Simulation summary

[PET-MAD-S 1.6 (machine-learned potential)] W2MoSi6 [C222, No. 21], biaxial ε∥ = -0.5%, (010) plane: volume per atom = 13.2 Å³ per atom
[PET-OMAD-S+D3(BJ) (machine-learned potential)] Ba3AlAs3 [Cmce, No. 64], biaxial ε∥ = +1.5%, (001) plane: volume per atom = 31.2 Å³ per atom; vs measured: unstrained Ba3AlAs3 (Cmce): volume = 32.33 Å³/atom (200 K, diffraction)
[GFN1-xTB (tight binding)] InP, biaxial ε∥ = +2.4%, (001) plane: volume per atom = 27.1 Å³ per atom; vs measured: unstrained InP (F-43m): volume = 25.03 Å³/atom (diffraction)
[rigid-ion Morse (force field)] Ca2TiSiO6 [P4/mmm, No. 123], P4/mmm ordered phase, 67% dissimilar pairs: volume per atom = 10.5 Å³ per atom; vs measured: Ca2TiSiO6 (Fm-3m): volume = 10.17 Å³/atom (diffraction)
[PBEsol] TiBiFe2O6 [R3, No. 146], uniaxial strain ε = -2.25% along [0001] (remark: not the ground state): volume per atom = 11.4 Å³ per atom
[PET-OMat-S (machine-learned potential)] ScSi2NbO8 [I-4m2]: volume per atom = 10.7 Å³ per atom
[PET-OMAD-S (machine-learned potential)] ordered Hf0.5Ti0.5O2 [C2/m, No. 12], uniaxial strain ε = -3% along [010]: volume per atom = 12.5 Å³ per atom
[PBE] Ba2TiMoO6 [P4/mmm, No. 123]: volume per atom = 13.3 Å³ per atom
[PET-OMat-S (machine-learned potential)] TiNbAl6 [Cmmm, No. 65], uniaxial strain ε = -0.5% along [100]: volume per atom = 15.9 Å³ per atom
[PBEsol] SrPbTi2O6 [I-42m, No. 121], biaxial ε∥ = -0.5%, (001) plane: volume per atom = 11.9 Å³ per atom
[PET-OMAD-S (machine-learned potential)] A15 V3Sb: volume per atom = 14.4 Å³ per atom; vs measured: volume = 14.71 Å³/atom (diffraction)
[PBEsol] Ba2HfPbO6 [P4/mmm, No. 123], 8 GPa: volume per atom = 14.2 Å³ per atom